| Formula | Symmetry | Case | Functional | Remark | Volume [Å³/atom] | expt. |
|---|---|---|---|---|---|---|
| Au2ZnSiS4 | I-42m | - | r2SCAN+SOC | - | 20 | - |
| Cd4S3Se | I4/mmm | - | r2SCAN+SOC | - | 21 | - |
| KHBr2 | R-3m | -3.6% uniaxial strain along [1-100] | PET-OMat-S (machine-learned potential) | - | 38 | - |
| TaNi2Si2 | I4/mmm | - | HSE | - | 13 | - |
| Cs2SrCdCl6 | Fm-3m | - | r2SCAN+D4 | - | 32 | - |
| In4N3P | P3m1 | - | PET-OMat-S (machine-learned potential) | - | 18 | - |
| Cd2SeTe | P3m1 | - | r²SCAN | doubtful: two programs disagree under PBEsol | 32 | - |
| Hg5S2Se2Te | Imm2 | - | GGA-PBEsol | - | 28 | - |
| KAgTiF6 | P312 | - | GGA-PBEsol | - | 17 | - |
| TaMo6 | R-3m | +2% biaxial strain in the (0001) plane | DFT-LDA | - | 16 | - |
| BaCa3Si8 | R32 | - | GGA-PBEsol | - | 22 | - |
| LiFeSn2O6 | R3 | - | r2SCAN+rVV10 | not the ground state | 11 | - |
| GaAlBAs3 | P3m1 | - | PET-OMat-S (machine-learned potential) | - | 20 | - |
| Au2ZnSiTe4 | I-42m | - | vdW-DF3-opt2 | - | 30 | - |
| beta-lead dioxide | - | - | HSE | - | 14 | volume = 13.88 Å³/atom (diffraction) |
| Mg2B2C | C2/m | - | GGA-PBEsol | - | 13 | - |
| Ta6RuCo | Pm-3 | - | r²SCAN | - | 17 | - |
| CsNa2SbS4 | I-42m | - | GGA-PBEsol | - | 29 | - |
| MgZnO2 | Cmmm | -0.5% biaxial strain in the (001) plane | r²SCAN | - | 12 | - |
| SrPtBi2 | Cmmm | - | HISS | - | 29 | - |
| cesium hexachlorogermanate | Fm-3m | - | r2SCAN+D3(BJ)-ATM | - | 30 | volume = 29.56 Å³/atom (diffraction) |
| Ta2V3Cu | R-3m | - | r2SCAN+rVV10 | - | 14 | - |
| BaPdGa | P-6m2 | - | rSCAN | - | 27 | - |
| CaTaIr2Al | I-4m2 | - | DFT-LDA | - | 18 | - |
| SrAl2C2 | P-3m1 | - | sX-LDA | - | 14 | - |
| Mg3Zn2Se5 | I-4m2 | +2% uniaxial strain along [110] | TM | - | 25 | - |
| BaWAs3 | C2/m | at 3 GPa | PET-OMAD-S (machine-learned potential) | - | 26 | - |
| BaSrMg4Cu4 | Cmmm | - | MS0 | - | 23 | - |
| Ag7Al | Fm-3m | - | EAM (force field) | - | 17 | - |
| CsLiMgTe2 | I-4m2 | - | GGA-PBEsol | - | 32 | - |
| MgAg2SnSe4 | I-42m | +1% biaxial strain in the (100) plane | r²SCAN | - | 28 | - |
| MgCd2ZnSe4 | P-42m | - | DFT-LDA | - | 26 | - |